DFT results

| compound | space group | case | functional | vacuum work function [eV] | measured |
|---|---|---|---|---|---|
| Co1 Ge2 Rh1 V2(100) | No. 31 | t<sub>film</sub> = 7.4 Å | r2SCAN | 4.68 | - |
| Pt(111) | - | t<sub>film</sub> = 15.9 Å | PBEsol | 5.80 | work function 5.7 eV (fcc, (111) face) |